At the PBE level, PdNi3Si4 [Pm] (+2% biaxial strain in the (001) plane) shows a density of states within about 0.2 eV of the Fermi energy of 0.261 states/eV per atom. According to PBE, hexagonal Pt₆Si₂Ti [P6̄] has a density of states within about 0.2 eV of the Fermi energy of 0.224 states/eV per atom. According to WC, WC-type tantalum nitride has a density of states within about 0.2 eV of the Fermi energy of 0.036 states/eV per atom. At the WC level, bcc niobium shows a density of states within about 0.2 eV of the Fermi energy of 1.472 states/eV per atom and an average electron speed at the Fermi level of 5.759 10⁵ m/s. At the r²SCAN+rVV10 level, HfZrTiN3 [Imm2] (-1.6% uniaxial strain along [100]) shows a density of states within about 0.2 eV of the Fermi energy of 0.385 states/eV per atom. According to PBEsol, rhombohedral C₅WZr₄ [R3̄m] (under uniaxial strain of +3% in the [0001] direction) has a density of states within about 0.2 eV of the Fermi energy of 0.225 states/eV per atom, a strain energy E_s of 13.13 meV per atom and a longitudinal stress in uniaxial tension (+) or compression (−) of 11.94 GPa. At the PBEsol level, Mg2Ni3Ga [R-3m] (+1.5% uniaxial strain along [1-100]) shows a density of states within about 0.2 eV of the Fermi energy of 0.468 states/eV per atom, a strain energy E_s of 1.569 meV per atom and a longitudinal stress in uniaxial tension (+) or compression (−) of 2.617 GPa. At the PBEsol level, a sheet of ZrSnSe4 (+1.6% biaxial strain in its plane) shows a density of states within about 0.2 eV of the Fermi energy of 0.208 states/eV per atom, a strain energy E_s of 4.309 meV per atom and an avg. in-plane σ_2D (tension > 0) of 1.049 N/m. Experimentally, RuAl (Pm-3m) has a shear modulus of 106 GPa (polycrystal, experimental column of Table 8) and a Young's modulus of 267 GPa. According to PBE, B2 RuAl [Pm-3m] has a density of states within about 0.2 eV of the Fermi energy of 0.800 states/eV per atom, an average electron speed at the Fermi level of 5.504 10⁵ m/s, a G_Hill of 107.2 GPa, a Hill-averaged Young's modulus of 273.9 GPa, an elastic constant C11 of 317.9 GPa and an elastic constant C12 of 148.3 GPa. At the PBEsol level, an isolated sheet of CrSn₂Te₆W shows a density of states within about 0.2 eV of the Fermi energy of 0.730 states/eV per atom, a spin polarization near the Fermi level of -19.17 % and a maximum local spin moment of 2.925 μ_B. At the PBE level, orthorhombic Ge₂PbSn [Pmn2₁] (-3% isotropic strain within the (001) plane) shows a density of states within about 0.2 eV of the Fermi energy of 0.122 states/eV per atom, a strain energy E_s of 11.65 meV per atom and a mean biaxial stress (tension positive) of -2.064 GPa. At the revPBE level, an isolated sheet of MoNb₂ReS₇Se (+3% equibiaxial in-plane strain) shows a density of states within about 0.2 eV of the Fermi energy of 0.231 states/eV per atom. According to PBEsol, monoclinic HfSe₂Te₂W [P2/m] (remark: doubtful: it relaxed to a cell whose proportions differ from the given one's by over 8%) has a density of states within about 0.2 eV of the Fermi energy of 0.576 states/eV per atom. At the PBEsol level, a sheet of TiMoSe2Te2 shows a density of states within about 0.2 eV of the Fermi energy of 0.562 states/eV per atom. At the PBEsol level, hexagonal GePd₂ [P6₃/mmc] shows a density of states within about 0.2 eV of the Fermi energy of 0.511 states/eV per atom. According to PBEsol, HfWN2 [P-6m2] has a density of states within about 0.2 eV of the Fermi energy of 0.327 states/eV per atom and an average electron speed at the Fermi level of 2.781 10⁵ m/s.